{"compound": "Zn3SeTe2", "space_group": "No. 156", "system": "-1% isotropic strain within the (0001) plane", "method": "HSE06@PBE", "calculated smallest direct gap [eV]": 1.455}
{"compound": "PbSrZr2O6", "space_group": "No. 38", "system": "fixed BaSrZr2O6 cell", "method": "HSE06@PBE", "calculated smallest direct gap [eV]": 5.028}
{"compound": "MgGe3Zn2O6", "space_group": "No. 156", "method": "vdW-DF-cx", "calculated smallest direct gap [eV]": 0.491}
{"compound": "alpha-NaVO3", "space_group": "C2/c", "system": "-1% biaxial strain in the (001) plane", "method": "r2SCANh", "calculated smallest direct gap [eV]": 4.411, "measured": "unstrained NaVO3 (C2/c): band gap 3.1 eV (powder, 295 K, diffuse reflectance)"}